Crystal & Space group & Case & experiment & Theory & Remark & Calculated direct gap E$_{g}$,dir [eV] \\
\hline
wurtzite SZn & P6$_{3}$mc & - & band gap 3.91 eV (2H, 2 K, gap at Gamma) & HSE06@PBE & - & 3.489 \\
PbTe & Fm-3m & - & smallest direct gap 0.32 eV (rocksalt, 300 K, direct) & HSE & - & 1.014 \\
CsI$_{3}$ & Pnma & (001) surface, 10.5 Å thin film & bulk CsI3 (Pnma): band gap 1.79 eV (single crystal) & HSE & - & 2.840 \\
SnSiO4 & Cmmm & (010) surface, 6.4 Å film & - & GGA-PBEsol & - & 1.709 \\
orthorhombic tridymite (O$_{2}$Si) & C222$_{1}$ & (110) surface, 13.2 Å thin film & bulk O2Si (P42/mnm): optical gap 8.75 eV (single crystal, 290 K, optical absorption threshold) & HSE06@PBE & - & 3.506 \\
hexagonal Na$_{3}$Sb & P6$_{3}$/mmc & (0001) surface, 4.7 Å thin film & bulk Na3Sb (α, P63/mmc): band gap 1.1 eV & HSE & - & 1.110 \\
tetragonal GeS2 & I-42d & - & - & HSE06@PBE & - & 3.665 \\
ZnSiN2 & P3m1 & (11-20) surface, 6.2 Å film & - & LDA & - & 1.266 \\
GaInPSb & P3m1 & (11$\bar{2}$0) surface, 8.4 Å thin film & - & HSE06+D3(BJ) & - & 1.934 \\
Sc3Al2N5 & C2/m & (100) surface, 13.2 Å film & - & r²SCAN & - & 1.247 \\
ordered Si$_{0.5}$Ge$_{0.5}$ & R$\bar{3}$m & (11$\bar{2}$0) surface, 5.9 Å thick hydrogen-passivated film & - & GGA-PBEsol & - & 1.403 \\
ordered Mg$_{0.5}$Zn$_{0.5}$O & P4/mmm & (110) surface, 4.3 Å thin film & Mg0.5Zn0.5O (alloy, P63mc): band gap 4.5 eV (film) & HSE & - & 3.971 \\
MgCdZnO3 & P3m1 & (11-20) surface, 9.4 Å film & - & HSE06@PBE & - & 2.203 \\
ordered GaTe$_{0.5}$Se$_{0.5}$ & R3m & nanosheet, 3L & GaTe0.5Se0.5 (alloy, monoclinic, C2/m): band gap 1.8 eV (nanostructure, photoluminescence) & PBE+D3(BJ) & - & 0.666 \\
In2Ga2SSe3 & Cm & sheet, 2 layers & - & PBE0@PBE & - & 2.620 \\
SSeSn & P6$_{3}$mc & nanosheet, 1L & - & LDA & - & 1.233 \\
GaInSeTe & R3m & nanosheet, 2L & - & LDA & - & 0.161 \\
Br$_{4}$Cd$_{3}$Cl$_{2}$ & P$\bar{1}$ & - & - & LDA & - & 2.888 \\
CdHgSeTe & P3m1 & (11$\bar{2}$0) surface, 11.4 Å thin film & - & GGA-PBE & - & 0.844 \\
ordered MgCl$_{0.5}$Br$_{1.5}$ & P2/m & nanosheet, 2L & - & HSE06@PBE & - & 5.968 \\
ordered PbS$_{0.5}$Te$_{0.5}$ & R$\bar{3}$m & (11$\bar{2}$0) surface, 8.7 Å thin film & - & HSE & - & 1.711 \\
ordered ZnSe$_{0.5}$Te$_{0.5}$ & R3m & (11$\bar{2}$0) surface, 4.2 Å thin film & bulk ZnSe0.5Te0.5 (alloy, F-43m): band gap 2.3 eV & PBE0@PBE & - & 3.945 \\
SnGe & F-43m & (110) surface, 6.5 Å film, hydrogen-capped & - & PBE+SOC & - & 1.191 \\
Ge-III & - & (001) surface, 3.6 Å thick hydrogen-passivated film & - & HSE & doubtful: the cells may differ in a second way, such as a distortion that only some of them made, so their differences needn't come from the stated change & 3.638 \\